## ordered Cd0.4Zn0.6Se (I-4m2)
PET-OMat-S+D3(BJ) (machine-learned potential) results
V/N: 25.0 Å³/atom

## Ta3Nb2CN4 (P3m1)
PET-OMat-S (machine-learned potential) results
V/N: 11.1 Å³/atom

## GaYN2 (P-3m1)
HSE06+D3 results
V/N: 14.1 Å³/atom

## B2 CuTi
r2SCAN results
V/N: 14.4 Å³/atom
experiment: CuTi (P4/mmm): volume 14.08 Å³/atom (diffraction)

## CaMgIn2Al (I-4m2)
MACE-MPA-0 (machine-learned potential) results
V/N: 25.8 Å³/atom

## metacinnabar (HgS), biaxially strained by +0.75% in the (001) plane
HSE06 results
remark: doubtful: the k-mesh, or the interpolation on it, may be too coarse
V/N: 26.2 Å³/atom
experiment: unstrained HgS (F-43m): volume 25.05 Å³/atom (diffraction)

## C16H12Se2 (P21)
r²SCAN+D3(BJ) results
V/N: 10.8 Å³/atom

## ordered Cu2ZnSi0.5Ge0.5S4 (C2), uniaxial [010] strain of +3%
r2SCAN results
V/N: 18.4 Å³/atom